{"compound": "zinc tin trioxide (ZnSnO₃)", "space_group": "C2/m, #12", "system": "at a pressure of 6 GPa", "method": "GGA-PBE", "remark": "doubtful: the differences between the cells may be largely numerical noise or rounding", "mean electron effective mass [electron masses]": 0.18}
{"compound": "LaCN₂Cl", "space_group": "P2₁/m, #11", "system": "biaxially strained by +3% in the (001) plane", "method": "PET-OMAD-S (machine-learned potential)", "volume [Å³ per atom]": 16.5, "measured": "unstrained LaCN2Cl (P21/m): volume 15.92 Å³/atom (diffraction)"}
{"compound": "Cs2Ba2Cl5Br", "space_group": "Cmmm", "method": "GGA-PBEsol", "density [g/cm³]": 3.088, "mean distance to the nearest neighbour [Å]": 3.093, "lattice constant a [Å]": 11.93, "lattice constant b [Å]": 12.35, "lattice constant c [Å]": 5.822, "mean distance from the Ba site to its 6 nearest neighbours [Å]": 3.016}
{"compound": "PbAsO₃", "space_group": "Fm-3m, #225", "system": "at a pressure of 8 GPa", "method": "GGA-PBEsol", "lattice constant a [Å]": 7.794, "density [g/cm³]": 9.262, "mean distance to the nearest neighbour [Å]": 2.054, "shortest distance from Pb to its first shell of neighbours [Å]": 2.757, "longest distance from Pb to its first shell of neighbours [Å]": 2.757, "change in volume [%]": -4.336}
{"compound": "Mo₄Ta₂CN₅", "space_group": "P3m1, #156", "system": "biaxially strained by +1% in the (0001) plane", "method": "MACE-MPA-0 (machine-learned potential)", "energy relative to the unstrained cell [meV/atom]": 3.845, "mean in-plane stress, positive in tension [GPa]": 5.736}
{"compound": "PbSi₅C₆", "space_group": "Cm, #8", "method": "GFN1-xTB (tight binding)", "bulk modulus [GPa]": 186}
{"compound": "TaBiPb₂O₆", "space_group": "Amm2, #38", "method": "GGA-PBEsol", "formation energy [eV per atom]": -1.74}
{"compound": "Sn₅S₄Se", "space_group": "C2/m, #12", "method": "r²SCAN", "calculated band gap [eV]": 0.00, "measured": "SnS0.8Se0.2 (alloy, orthorhombic, Pnma): smallest direct gap 1.2 eV (film, UV-Vis transmission)"}